First-principles data

At the WC level, 2H-SiC (P63mc) shows a calculated minimum direct band gap of 3.887 eV. In experiments on SiC (3C, F-43m), the smallest direct gap is 6.0 eV (298 K).
According to r2SCAN+D3(BJ), α-HgS ([0001]–[1-100] shear strain: +1.5%) has a calculated E_gap of 1.73 eV. In the lab, unstrained HgS (P3121) shows a band gap of 2.1 eV (red form).
At the DFT-LDA level, AuCd-type MoIr (uniaxial strain ∥ [001]: -3%) shows a mean atomic volume of 14.2 Å^3/atom. In the lab, unstrained MoIr (Pmma) shows a volume of 14.64 Å³/atom (diffraction).
According to rVV10, HfPt4Se9Te (P3m1) has an average DOS within approximately ±0.4 eV of the Fermi level of 0.297 states/eV per atom, a Voigt–Reuss–Hill shear modulus of 27.41 GPa, a VRH Young's modulus of 68.80 GPa, a C11 of 137.3 GPa, a C12 of 42.42 GPa and a C13 of 27.10 GPa.
According to HSE06 hybrid DFT, monoclinic MnHgCl2 (C2/m) ((010) in-plane biaxial strain of +1.6%) (remark: doubtful: it relaxed to a cell whose proportions differ from the given one's by over 8%) has a highest Γ-point phonon frequency of the simulation cell of 264.0 cm-1, a max. atomic spin moment ms of 4.624 μB, a strain-induced change in total energy of 0.813 meV/atom and an average of the two in-plane principal stresses (tension taken as positive) of 0.258 GPa.
According to MACE-MPA-0 (machine-learned potential), cubic VRuRhZn (F-43m) has a Voigt–Reuss–Hill shear modulus of 71.65 GPa, a VRH Young's modulus of 193.9 GPa, a C11 of 274.4 GPa, a C12 of 193.2 GPa, a C44 of 104.8 GPa and a Poisson's ratio (Hill) of 0.353.
According to DFT-LDA, η-Hf3N2 has a mean atomic volume of 13.3 Å^3/atom.
According to r2SCAN meta-GGA, wurtzite ZnSe (P63mc) has a mean atomic volume of 22.7 Å^3/atom. As measured, it has a volume of 22.39 Å³/atom (diffraction).